First-principles data

formula & symmetry & system & expt. & theory & remark & result \\
\hline
AgInBi & Immm & - & - & MS1 & - & theoretical band gap 0.0 eV \\
Cs2SnCl2At2 & I4/mmm & (100) surface, 5.6 Å film & - & r2SCAN & - & ionization energy 5.2 eV \\
UPS & P4/nmm & - & band gap 0 eV (metallic, no gap) & HSE06 & - & theoretical band gap 0.0 eV \\
In$_3$GaSeS$_3$ & Pm & In-site Pb (next to 1 In and 3 S), 1 in 12 & - & HSE06 & - & theoretical widest gap near the Fermi level 1.002 eV; theoretical gap between filled and empty levels 0.560 eV; net spin moment of the cell 1 μB; largest spin moment on one atom 0.185 μB \\
ScTaO4 & P2/m & - & - & PBEsol & doubtful & hole mass (harmonic mean over directions) 2.317 m_e \\
MgWRh$_2$ & P4/mmm & W-site Zr, 1 in 8 & - & r2SCAN & - & lattice constant a 2.919 Å; lattice constant c 7.016 Å; mean distance from the doped site to its 12 nearest neighbours 2.835 Å; change in volume per atom 1.256 % \\
Hf$_2$Ge & I4/mcm & Hf-site La, 1 in 16 & - & r2SCAN+SOC & doubtful: it includes the strain energy of another functional's geometry & substitution energy 1.8 eV \\
InGa$_5$N$_6$ & C2 & - & - & r2SCAN & - & volume 12 Å³/atom \\
BaSr$_2$AlO$_4$F & I4/mcm & Sr-site In, 1 in 8 & - & HSEsol & - & theoretical widest gap near the Fermi level 2.693 eV; theoretical gap between filled and empty levels 1.252 eV; net spin moment of the cell 1 μB; largest spin moment on one atom 0.227 μB \\
MoPt3 & P4/mmm & - & a = 3.897, c = 3.936 Å & r2SCAN & - & lattice constant a 2.750 Å; lattice constant c 8.054 Å \\
TaRuNiCu & Pmmm & Ta-site Sc, 1 in 8 & - & PBEsol & - & density of states within about 0.4 eV of the Fermi level 0.398 states/eV per atom \\
Y$_2$RhSi$_2$ (100) & P4/mbm & 6.5 Å film & - & N12 & - & theoretical band gap 0.0 eV \\